DFT-r2SCAN gives SnGeO4 (I-4m2) a volume of 12.0 Å3/atom.

DFT-r2SCAN gives Y3Zn2CdIn6 (C2/m) a volume of 22.9 Å3/atom.

DFT-r2SCAN gives ordered In0.25Al0.75As (Amm2) a volume of 24.2 Å3/atom.

SG4 predicts that TlRb2CO3F (P2_1/m) has a volume of 19.3 Å3/atom.

DFT-PBEsol gives ZnHgCdMg2S5 (Cm) a volume of 22.7 Å3/atom.

PET-MAD-S 1.6 (machine-learned potential) predicts that HfAsSb (P4/nmm) has a volume of 22.0 Å3/atom.

DFT-r2SCAN gives CaHfPt2 (P4/mmm) a volume of 20.0 Å3/atom.

DFT-PBEsol gives Mg3BeTeS3 (Cm) a volume of 22.5 Å3/atom.

r²SCAN+rVV10 gives TaHf2N2 (R-3m) a volume of 13.3 Å3/atom.

rev-vdW-DF2 gives 2H-tungsten disulphide (P6_3/mmc) a volume of 18.0 Å3/atom. Experiment gives it a volume of 17.68 Å³/atom (diffraction).

DFT-PBEsol predicts that BaLu2O4 (Fd-3m) has a volume of 16.5 Å3/atom.

DFT-PBEsol gives PbGe3 (Cmcm) a volume of 27.1 Å3/atom.

r²SCAN+D4 predicts that Ga4BAs5 (I-4m2) (+2% uniaxial strain parallel to [100]) has a volume of 20.8 Å3/atom.

DFT-r2SCAN predicts that ScAlN2 (R-3m) has a volume of 9.8 Å3/atom.

DFT-PBEsol gives ZnV4GeC2 (P-6m2) a volume of 11.6 Å3/atom.

DFT-r2SCAN gives Sn2CuAuPd (P3m1) a volume of 19.2 Å3/atom.